Computed values

Calculations on Y3Sc2AlN6 [Cmmm] with PBEsol yield a formation energy from the elements of -1.65 eV/atom. Calculations on Ca3SeC3 [P-6m2] with PBEsol yield a lowest optical-branch frequency at the BZ center (negative for an imaginary mode) of 80.11 cm-1. Calculations on Mn4Ru2Al3Ga3 [I4/mmm] with r2SCAN yield a mean atomic volume of 13.7 Å^3/atom. With r²SCAN+SOC, we obtain for C54 titanium digermanide ((001) plane strained biaxially by +1%) a mean atomic volume of 16.1 Å^3/atom. In experiments on unstrained TiGe2 (Fddd), the volume is 15.97 Å³/atom (diffraction). With HSE06, we obtain for Ga2AlP3 [I-4m2] a computed band-gap energy of 2.30 eV. Calculations on Ca4SbTe2Cl [I4/mmm] with HSE12s+SOC yield a computed band-gap energy of 1.83 eV. Calculations on W2RuPt [P4/mmm] with PET-MAD-S 1.6 (machine-learned potential) yield a mean atomic volume of 15.0 Å^3/atom. With optPBE-vdW, we obtain for AgYZn4 [P6/mmm] a mean atomic volume of 18.2 Å^3/atom. With PBEsol, we obtain for half-Heusler HfIrAs a Voigt–Reuss–Hill shear modulus of 61.56 GPa, a VRH-averaged elastic modulus E of 165.2 GPa, a C11 of 240.5 GPa, a C12 of 140.1 GPa, a C44 of 70.56 GPa and a ν_VRH of 0.341. Calculations on LiCd2GaO4 [I-42m] with PBEsol yield an orientationally averaged effective hole mass (harmonic average) of 0.595 m_e, a Voigt–Reuss–Hill shear modulus of 25.64 GPa, a VRH-averaged elastic modulus E of 70.16 GPa, a C11 of 102.3 GPa and a C12 of 72.47 GPa. With r²SCAN+SOC, we obtain for AuPdCuSn [I-4m2] a formation energy from the elements of -0.17 eV/atom. Calculations on magnesium indium oxide [Cmcm] with MACE-MPA-0 (machine-learned potential) yield a mean atomic volume of 12.0 Å^3/atom. Calculations on CaPt3Ga4 [P4/mmm] with PET-OMAD-S (machine-learned potential) yield a formation energy from the elements of -0.70 eV/atom. Calculations on GeSi9 [I-4] with PET-OMAD-S (machine-learned potential) (remark: without LO-TO splitting) yield a top zone-centre optical mode of 499 cm-1. With r²SCAN+rVV10, we obtain for RbPtO6Cl [P312] (ε_[0001] = -1%, uniaxial) a mean atomic volume of 14.3 Å^3/atom. Calculations on Te2Se [R3m] ((0001) plane strained biaxially by +1.2%) with r²SCAN+rVV10 yield a mean atomic volume of 31.4 Å^3/atom. With HSE06, we obtain for Pb2CdSnTe4 [R3m] a mean atomic volume of 32.3 Å^3/atom. Calculations on SnSiC [P-3m1] (+3% axial strain along [1-100] at fixed cross-section) with r2SCAN (remark: without LO-TO splitting) yield a top zone-centre optical mode of 826 cm-1. With WC, we obtain for Zr3Au [P4/mmm] a ρλ perpendicular to the c-axis of 16.53 10⁻¹⁶ Ω m² and a ρλ product along [001] of 26.11 10⁻¹⁶ Ω m². With PBEsol, we obtain for WS2O [P6/mmm] a computed band-gap energy of 0.00 eV. With HSEsol, we obtain for AlBN2 [P3m1] a computed band-gap energy of 5.35 eV. Calculations on Hg2Te2SeS3 [Cm] with HSE06+D3 yield a density of 6.632 g/cm³, an average nearest-neighbor distance ⟨dNN⟩ of 2.471 Å, a length of lattice vector a of 14.09 Å, a unit-cell edge length b of 3.845 Å, a unit cell dimension c of 7.901 Å and an angle β between the conventional lattice vectors a and c of 103.4 degrees. With PBEsol+SOC, we obtain for ScMnAsO [P4/nmm] ((001) plane strained biaxially by +0.5%) a computed band-gap energy of 0.00 eV. With PBEsol, we obtain for CsRbK2Cd4As4 [C2/m] (ε_[001] = +1.2%, uniaxial) a mean atomic volume of 31.2 Å^3/atom.